How well do first-principles methods describe In2Se3 (C2/m)?

### Bulk modulus
| source | value | notes |
|---|---|---|
| experiment | 41.7 GPa | beta' (monoclinic, layered), powder, synchrotron XRD in diamond anvil cell |
| r2SCAN+rVV10 | 42.9 GPa | calculated |